| compound | symmetry | system | functional | remark | result | observed |
|---|---|---|---|---|---|---|
| Cs2AuSbCl6 | P4/mmm, #123 | - | PET-MAD-S 1.6 (machine-learned potential) | - | atomic volume 32.0 Å^3/atom | - |
| TiNbMo4 | P2/m | at 1.5 GPa | r²SCAN | - | electronic density of states near the Fermi level (within about 0.2 eV) 0.743 states/eV per atom | - |
| V4CN3 | Pm-3m, #221 | - | r²SCAN | - | electronic density of states near the Fermi level (within about 0.2 eV) 0.765 states/eV per atom | - |
| hcp rhodium metal | P63/mmc, #194 | - | PBE | - | electronic density of states near the Fermi level (within about 0.2 eV) 1.750 states/eV per atom; avg. Fermi velocity vF 3.874 10⁵ m/s | - |
| hexagonal InGaO3 | P63/mmc | - | HSE06 | - | calculated direct gap Eg,dir 3.503 eV | InGaO3 (β-Ga2O3 type, C2/m): band gap = 3.3 eV (approximate) |
| GaBNP | P3m1 | at 1.5 GPa | LDA | - | electronic density of states near the Fermi level (within about 0.2 eV) 0.147 states/eV per atom | - |
| Ag2CuAl | P4/mmm, #123 | 4 GPa | PBEsol | - | atomic volume 14.4 Å^3/atom | - |
| pyrite-type zinc diselenide | - | - | PET-MAD-S 1.6 (machine-learned potential) | - | atomic volume 20.8 Å^3/atom | - |
| PdPt3 | Pm-3m | +1.2% shear strain between [110] and [001] | PBE | doubtful | avg. Fermi velocity vF 2.761 10⁵ m/s | - |
| lithium niobate | Amm2, #38 | - | AM05 | doubtful: it includes the strain energy of another functional's geometry | formation energy from the elements -2.46 eV per atom | LiNbO3 (rhombohedral, R3c): formation enthalpy = -1342 kJ/mol (powder, 298 K, oxide melt solution calorimetry with thermochemical cycle) |
| Zr3N4 | I-43d | - | PBEsol | - | conduction-band effective mass 0.58 mₑ | - |
| Mn6AuGaC2 | P4/mmm, #123 | - | PBE | - | lowest zone-centre optic mode frequency (negative when imaginary) 91.79 cm-1 | - |